orthorhombic zirconium(IV) silicate [Cmmm, orthorhombic], keeping the ZrGeO4 lattice / GW (G0W0@PBE) / theoretical band gap: 2.92 eV; vs measured: unstrained ZrSiO4 (I41/amd): band gap 7.1 eV (estimate from synchrotron-excited luminescence spectra)
Mn2Ir4HgGe [R-3m], on the lattice of Mn2Co4HgGe / DFT-PBE / magnetic moment: 1.01 Bohr magnetons per atom
rhombohedral cadmium metastannate [R32, rhombohedral], (0001) in-plane biaxial strain of +3% / DFT-r2SCAN / average electron effective mass: 0.17 m_e
orthorhombic strontium dichloride [Pnnm, orthorhombic] / DFT-PBEsol / ΔHf: -2.52 eV/atom; vs measured: SrCl2 (Fm-3m): formation enthalpy -828.4 kJ/mol (298 K)